compound & space group & case & method & volume [Å³/atom] & experiment \\
\hline
Ag$_2$ZnSnSe$_2$S$_2$ & No. 5 & - & r²SCAN+rVV10 & 24 & - \\
Hf$_4$BN$_3$ & No. 166 & - & r²SCAN+rVV10 & 12 & - \\
TiTa3B4 & Pmm2 & - & DFT-r2SCAN & 11 & - \\
Sn$_2$GeSi & No. 122 & - & r²SCAN+rVV10 & 28 & - \\
NaAg$_4$F$_5$ & No. 87 & - & r²SCAN+rVV10 & 13 & - \\
Mg40CdZn7N32 & Imm2 & - & r²SCANh & 12 & - \\
Hf$_3$Ta$_2$Ge$_3$ & No. 193 & - & DFT-r2SCAN & 18 & - \\
MnNiSi & Pnma & - & r²SCAN+rVV10 & 12 & - \\
Y$_2$In & No. 194 & - & DFT-r2SCAN & 28 & volume = 28.26 Å³/atom (diffraction) \\
DyFeCo$_3$Ga & No. 10 & - & DFT-r2SCAN & 15 & - \\
Ca$_7$V$_3$N$_9$ & No. 2 & - & DFT-r2SCAN & 14 & - \\
InAsTe & No. 62 & - & vdW-DF3-opt2 & 30 & - \\
CsYW$_2$O$_8$ & No. 15 & - & DFT-r2SCAN & 14 & - \\
BaRuGa3 & Cmcm & - & DFT-r2SCAN & 22 & - \\
TiS$_2$ (titanium disulfide) & No. 160 & NM calculation & DFT-r2SCAN & 20 & TiS2 (C2/m): volume = 39.12 Å³/atom (diffraction) \\
AgTaWO$_6$ & No. 146 & - & r²SCAN+U & 13 & - \\
ScIrSi$_2$ & No. 62 & - & DFT-r2SCAN & 15 & - \\
Nd$_8$Cr$_7$RhO$_{24}$ & No. 2 & - & r²SCAN+U & 12 & - \\
CdAsP & I212121 & - & HSEsol & 23 & - \\
Sc$_2$GeTe$_4$ & No. 12 & - & r²SCANh & 30 & - \\
Y4GeN3 & P63/mmc & - & DFT-r2SCAN & 17 & - \\
GePd$_{2}$Tb & Pnma & - & DFT-r2SCAN & 18 & - \\
V$_5$Mo$_4$Al & No. 123 & - & r²SCAN+rVV10 & 14 & - \\
Hf$_5$Ge$_4$ & No. 62 & - & DFT-r2SCAN & 19 & - \\
ScNiGa$_5$ & No. 123 & - & r²SCAN+rVV10 & 16 & - \\
Ag$_2$CrF$_8$ & No. 2 & - & DFT-r2SCAN & 13 & - \\
La$_2$NiSb$_2$ & No. 194 & - & r²SCAN+rVV10 & 28 & - \\
NaAlTe$_3$ & No. 14 & - & r²SCAN+rVV10 & 34 & - \\
KLaAu$_2$Sb$_2$ & No. 164 & - & DFT-r2SCAN & 29 & - \\
Rh$_3$SnBi$_2$ & No. 63 & - & DFT-r2SCAN & 20 & - \\
Er$_6$Cu$_{16}$Al$_7$ & No. 225 & - & DFT-r2SCAN & 16 & - \\
Ba$_6$Cd$_2$In & No. 69 & - & DFT (LDA) & 41 & - \\